AgTaS3 (space group Cmcm) | r2SCAN | atomic volume 18.6 Å3/atom [experiment: volume = 18.39 Å³/atom (diffraction)]
Sr6YGa(BO3)6 (space group R-3) | r2SCAN | atomic volume 12.2 Å3/atom
Mn2TiO6 (space group P-31m) | r2SCAN+U | atomic volume 9.5 Å3/atom
double perovskite Sr2EuSbO6 | r2SCAN | atomic volume 14.4 Å3/atom